crystal & symmetry & case & method & remark & result & observed \\
\hline
Ti$_{6}$Se$_{5}$O & P-62m, no. 189 & - & BEEF-vdW & - & atomic volume 16 Å³/atom & - \\
InMoO$_{4}$F & C2/m, no. 12 & - & vdW-DF3-opt2 & - & atomic volume 17 Å³/atom & - \\
Sn$_{2}$Pb$_{3}$Si$_{3}$ & Cmm2, no. 35 & -1% biaxial strain in the (001) plane & PET-MAD-S 1.6 (machine-learned potential) & - & lowest optical phonon frequency at Γ (imaginary shown as negative) 22.34 1/cm & - \\
RhPt$_{2}$Zn & P4/mmm, no. 123 & - & rMS-RPBEl & - & density of states within about 0.2 eV of the Fermi energy 0.751 states/eV per atom; average v$_{F}$ 4.523 10⁵ m/s & - \\
Cs$_{2}$Mg$_{2}$Au$_{2}$SeS$_{3}$ & Cm, no. 8 & - & GGA-PBEsol & - & electron band mass 0.40 m_0 & - \\
MgTiCuZn & F-43m, no. 216 & +1% biaxial strain in the (110) plane & SevenNet-l3i5 (machine-learned potential) & - & lowest optical phonon frequency at Γ (imaginary shown as negative) 114.4 1/cm & - \\
Ti4ZnInN2 & P-6m2 & - & SOGGA & - & formation energy per atom -1.2 eV/atom & - \\
Y$_{3}$AsTe$_{2}$ & P-3m1, no. 164 & - & HSE & - & second-order elastic constant C$_{33}$ 99.28 GPa; second-order elastic constant C$_{44}$ 58.64 GPa; Voigt-Reuss-Hill Poisson ratio ν$_{VRH}$ 0.257; isotropic aggregate V$_{P}$ 4.517 km/s; transverse elastic wave velocity in the polycrystal 2.582 km/s; Debye temperature from elastic constants 283.3 K & - \\
Pb3Ge5 & Amm2 & +0.75% biaxial strain in the (010) plane & HSEsol+SOC & - & density of states within about 0.2 eV of the Fermi energy 0.084 states/eV per atom; total energy per atom referenced to zero strain 0.986 meV per atom; average in-plane stress (tensile positive) 0.738 GPa & - \\
Ni$_{5}$Ag & Cmmm, no. 65 & - & r²SCAN & - & density of states within about 0.2 eV of the Fermi energy 1.262 states/eV per atom; spin polarisation in the vicinity of the Fermi level -76.90 %; maximum local spin moment 0.775 μ_B & - \\
SrMgZn$_{2}$F$_{8}$ & Cmmm, no. 65 & - & TASK & doubtful & harmonic average of the effective mass of holes over crystal directions 4.874 m_0 & - \\
CsCl-type potassium hydride & Pm-3m, no. 221 & +2.4% biaxial strain in the (001) plane & optPBE-vdW & - & total energy per atom referenced to zero strain 3.105 meV per atom; average in-plane stress (tensile positive) 1.168 GPa & - \\
K$_{2}$CaCdBiSb & I2$_{1}$2$_{1}$2$_{1}$, no. 24 & - & GGA-PBEsol & - & calculated band gap 0.5 eV & - \\
CaAu5 & F-43m & - & r²SCAN & - & lattice parameter a 7.795 Å; crystal density 14.38 g/cc; average nearest-neighbor distance 2.910 Å; average distance from Au to its 6 nearest neighbors 2.851 Å & a = 7.747 Å (powder) \\
Fr$_{2}$ZnF$_{5}$ & P4/mmm, no. 123 & -2% uniaxial strain along [110] & PET-MAD-S 1.6 (machine-learned potential) & - & lowest optical phonon frequency at Γ (imaginary shown as negative) 39.52 1/cm & - \\
CoNiAgCu & Pmm2, no. 25 & - & r²SCAN & - & lattice parameter a 2.611 Å; cell length b 4.370 Å; c-axis lattice parameter 4.451 Å; crystal density 9.452 g/cc; average nearest-neighbor distance 2.521 Å & - \\
RbNaSc2S4 & P-6m2 & - & GGA-PBEsol & - & calculated E$_{g}$^dir 2.389 eV & - \\
Pd2InSn & P4/mmm & on the lattice of Pd2InAl & vdW-DF-cx & doubtful & average v$_{F}$ 8.280 10⁵ m/s & - \\
MgPb$_{4}$Te$_{4}$Se & C2/m, no. 12 & - & GGA-PBEsol & - & formation energy per atom -0.5 eV/atom & - \\
MgY3C & Pm-3m & - & r²SCAN & - & atomic volume 25 Å³/atom & - \\
InGa$_{2}$N$_{3}$ & P3m1, no. 156 & +1.2% biaxial strain in the (0001) plane & HSE & - & calculated band gap 1.5 eV & - \\
HfSnO$_{4}$ & C2/c, no. 15 & +0.75% biaxial strain in the (100) plane & GGA-PBEsol & without LO-TO splitting & highest Γ-point phonon frequency 704 1/cm & - \\
ZnPb5Se6 & C2/m & - & GGA-PBEsol & - & bulk modulus B 52 GPa & - \\
Be$_{3}$ZnS$_{3}$Se & P3m1, no. 156 & - & GGA-PBEsol & without LO-TO splitting & highest Γ-point phonon frequency 629 1/cm & - \\